Simulation summary

WMo2VS8 in P3m1 / HSE12s / largest atomic spin magnetic moment: 1.175 μB
In₄Al₃P₆Sb in P1, Se on the P site (site 1 of 6), 1 in 12 / DFT (LDA) (remark: doubtful: it includes the strain energy of another functional's geometry) / substitution energy: 0.42 eV
(001) Pd₈GaGe₂ surface in Immm, 5.8 Å film / DFT (r2SCAN) / work function Φ: 4.99 eV
Sc₂Rh₄Pt₂B in I4/mmm, neutral Rh-on-Pt antisite, 36-atom cell, from the pure elements / DFT-PBEsol / formation energy: 0.51 eV
(100) CeRuSi₃ surface in I4mm, 8.3 Å film / hybrid DFT (HSE06) / work function Φ: 4.19 eV
Mg₅AgZn₂ in Fmmm, neutral Ag vacancy, 32-atom cell, from the pure elements / TM (remark: doubtful: it includes the strain energy of another functional's geometry) / formation energy: 0.97 eV
(100) TiCuGeSi surface in P4/nmm, 7.2 Å film / r2SCAN+rVV10 / work function Φ: 4.59 eV
(010) Na₃SbCo₂O₆ surface in C2/m, 9.1 Å film / hybrid DFT (HSE06) / E_vac − E_VBM: 5.00 eV
Pt₂B, slab model of the (101̄1) surface, about 10 Å thick, with Pd for the outermost Pt / DFT-PBEsol / mean NN distance: 2.104 Å / thickness t measured between outermost atomic centres: 8.682 Å / nearest-neighbor distance between a substituted site and the rest of the film: 2.079 Å
(010) K₂AuAgO₄ surface in Amm2, 10.7 Å film / hybrid DFT (HSE06) / mean NN distance: 2.144 Å / geometric slab thickness excluding atomic radii: 8.580 Å / closest atom–atom distance: 1.976 Å
Sr2PtSn6 in P-3m1, (0001) surface, 18.0 Å film / hybrid DFT (HSE06) / calculated band gap E_g: 0.00 eV
TiNb₂TaC₄ in P4/mmm, neutral C vacancy (next to 4 Nb and 2 Ta), 32-atom cell / HSEsol / mean density of states in a window of roughly ±0.4 eV centred on E_F: 0.260 states/eV per atom
chalcopyrite CuAlSe2 in I-42d, Tl substituting for Al, 1 in 10 / evGW0@PBEsol / calculated widest DOS gap near the Fermi level E_F: 1.184 eV / calculated E_gap (HOMO-LUMO): 1.184 eV [experiment: undoped CuAlSe2 (chalcopyrite, I-42d): band gap 2.71 eV]
LaTa₂Ir₂ in I4/mmm, neutral La-on-Ta antisite, 25-atom cell, from the pure elements / TM (remark: doubtful: it includes the strain energy of another functional's geometry) / formation energy: 1.00 eV
ordered Si₀.₅Ge₀.₅ in P1, neutral Si vacancy (site 1 of 7), 28-atom cell / DFT (r2SCAN) / largest host-atom relaxation distance: 1.907 Å
(112̄0) wurtzite manganese telluride surface, 8.9 Å film / DFT-PBEsol (remark: not the ground state) / magnetic moment: 2.49 Bohr magnetons per atom
L10 MnNi / PBEsol+DMFT / largest screened d-shell local moment in the paramagnetic phase: 3.530 μB / maximum short-time (τ = 0) d-shell moment: 3.682 μB
CoPt₂O₆ in P3̄1m / PET-OMat-S (machine-learned potential) / elastic stiffness coefficient c44: 58.60 GPa / Poisson's ratio (Voigt–Reuss–Hill average): 0.314 / longitudinal acoustic velocity (polycrystalline average): 4.788 km s⁻¹ / polycrystalline transverse sound velocity: 2.493 km s⁻¹ / Debye characteristic temperature from elastic data: 371.8 K
(010) InGaAl₂N₄ surface in C2/m, 7.5 Å film / PET-OMat-S (machine-learned potential) / E_surf: 1.95 J m-2
TaNbInC in P6̄m2 / DFT-PBEsol / mean density of states in a window of roughly ±0.2 eV centred on E_F: 0.414 states/eV per atom / isotropic shear modulus μ (Hill approximation): 109.7 GPa / VRH-averaged elastic modulus E: 273.4 GPa / elastic stiffness coefficient c11: 322.8 GPa / elastic stiffness coefficient c12: 88.27 GPa / elastic stiffness coefficient c13: 124.3 GPa
Sb₄Te₃ in R3̄m, S on the Te site (3-fold site), 1 in 12 / DFT (r2SCAN) / cell length a: 4.287 Å / lattice constant c: 43.55 Å / mean dopant-site bond length (CN = 3): 2.692 Å / lattice volume change on a per-atom basis: -1.014 %
(110) ZrPd₅Zn₄ surface in P4/mmm, 8.5 Å film / DFT (r2SCAN) / mean NN distance: 2.621 Å / geometric slab thickness excluding atomic radii: 6.670 Å / closest atom–atom distance: 2.561 Å
GaAl2Sb3 in Cc / DFT (LDA) / calculated band gap E_g: 0.82 eV
Cs2TlSb in Imm2 / DFT-PBEsol / isotropic shear modulus μ (Hill approximation): 7.18 GPa / VRH-averaged elastic modulus E: 18.26 GPa / Poisson's ratio (Voigt–Reuss–Hill average): 0.272 / longitudinal acoustic velocity (polycrystalline average): 2.007 km s⁻¹ / polycrystalline transverse sound velocity: 1.123 km s⁻¹ / Debye characteristic temperature from elastic data: 106.1 K
Mg₃V₂O₈ (magnesium orthovanadate) in Cmce, Co on the Mg site (site 1 of 2), 1 in 6 / DFT (r2SCAN) / total magnetization of the cell: 3 μB / largest atomic spin magnetic moment: 2.591 μB
Al2PAs in P-6m2, S substituting for As, 1 in 9 / DFT (r2SCAN) / cell length a: 3.655 Å / lattice constant c: 5.848 Å / mean dopant-site bond length (CN = 6): 2.610 Å / lattice volume change on a per-atom basis: -0.533 %
Ga₅AlP₅Sb in Pmm2, neutral Ga-on-P antisite (site 2 of 5), 24-atom cell, from the pure elements / DFT-PBEsol / formation energy: 2.32 eV
Ba₂SiSe₂S₂ in P2₁/m / revM11 / calculated band gap E_g: 8.09 eV
ThOI₂ in R3m, two-dimensional (2D) nanosheet, 4 layers / HSE06+D3(BJ) / electron affinity (EA): 3.92 eV
orthorhombic nickel monosilicide in Pnma / DFT-PBEsol / cell volume per atom: 11.8 Å³/atom [experiment: volume 12.15 Å³/atom (diffraction)]
PbGe2Br6 in C2/m, sheet, 2 layers / HISS / average electron effective mass: 0.30 m₀
TiNbSi2As2 in P4mm, Mo substituting for Ti, 1 in 4 / AM05 / mean density of states in a window of roughly ±0.4 eV centred on E_F: 0.290 states/eV per atom